First-principles data

AuRbC8 (space group No. 156) | r2SCAN+rVV10 | average volume per atom: 16.1 Å³ per atom
gamma-iron orthosilicate, element: Fe | r²SCAN | ⁵⁷Fe ΔδIS (max − min over sites): 0.00 mm/s | ⁵⁷Fe quadrupole splitting: 2.38 mm/s
lead fluorobromide (space group No. 129) | HSEsol | average volume per atom: 21.6 Å³ per atom [experimental value: volume = 22.10 Å³/atom (diffraction)]
FeSb2O6 (space group P1) | r2SCAN+U | elastic shear modulus: 95.1 GPa | modulus of elasticity: 235 GPa
KBaMn2O5 (space group Immm) | r²SCAN | net magnetization: 0.00 μ_B/atom
LuSF (space group No. 166) | r²SCAN | average volume per atom: 18.3 Å³ per atom [experimental value: volume = 18.72 Å³/atom (diffraction)]
Mo2FeKO8 (space group No. 164) | r2SCAN+U | computed smallest valence-to-conduction band separation at the same k-point: 2.92 eV
NiLuP (space group No. 187) | r²SCAN | density ρ: 9.18 g/cc | energy above the lowest-energy combination of other phases: -73 meV atom⁻¹ | cohesive energy of the solid: 5.42 eV atom⁻¹ | Fermi-level density of states: 0.41 per eV per atom
ZrCuCsS3 (space group No. 63) | r²SCAN | formation energy from the elements: -1.50 eV atom⁻¹
Cr2MnO6 (space group No. 136) | r²SCAN | net magnetization: 0.78 μ_B/atom
Cu2Gd (space group No. 74) | r2SCAN+rVV10 | density ρ: 8.93 g/cc | energy above the lowest-energy combination of other phases: -16 meV atom⁻¹ | cohesive energy of the solid: 4.38 eV atom⁻¹ | Fermi-level density of states: 0.65 per eV per atom
MnLa (space group No. 221) | r²SCAN | largest atomic magnetic moment: 4.34 Bohr magnetons | net magnetization: 0.82 T | modulus of the electron spin polarization P(EF): 16 %